Calculated properties

* monoclinic ordered GeS0.5Se0.5 (space group P2_1/c, no. 14), 2D sheet, thickness 1 layer: GW (G0W0@r²SCAN) calculated smallest valence-to-conduction band gap at the same k-point 2.492 eV [experiment: bulk GeS0.5Se0.5 (alloy, Pnma): smallest direct gap = 1.38 eV (polarised absorption and photoreflectance)]